First-principles data

- delta-hafnium nitride: revPBE volume 11.8 Å³ per atom [observed: volume = 11.53 Å³/atom (diffraction)]